Simulation summary

1. TaSbO5 (P2/m): r2SCAN formation energy from the elements -2.25 eV atom⁻¹
2. InAlAsBi (R3m), on the lattice of InAlAsSb: PBEsol (remark: without LO-TO splitting) highest Γ-point phonon frequency 361 cm⁻¹
3. Cu2AsBr (P3m1, no. 156), uniaxial strain ∥ [11-20]: +1.5%: PBEsol average lateral strain -0.613 %
4. ordered YSc0.5In0.5N2 (C2/m, no. 12), uniaxial strain ∥ [001]: -2.4%: PBEsol computed energy band gap 0.91 eV
5. thortveitite (Sc2Si2O7), (001)-plane biaxial strain: -2%: SevenNet-l3i5 (machine-learned potential) volume per atom 11.6 A^3/atom; vs observed: unstrained Sc2Si2O7 (C2/m): volume 11.47 Å³/atom (diffraction)
6. Ga3N2Sb (P3m1, no. 156), (0001)-plane biaxial strain: +0.75%: r²SCAN+rVV10 computed energy band gap 0.00 eV
7. Pb2RuSnO6 (I4/m, no. 87): PBEsol mass density 9.436 g cm⁻³, mean NN distance 2.114 Å, lattice parameter a 5.603 Å, c-axis lattice parameter 8.187 Å, average of the 8 shortest interatomic distances from the Pb site 2.684 Å
8. AgIn2Sn (R3m, no. 160): SevenNet-l3i5 (machine-learned potential) C11 31.27 GPa, C12 69.59 GPa, C13 32.83 GPa, C33 35.02 GPa, C44 -11.66 GPa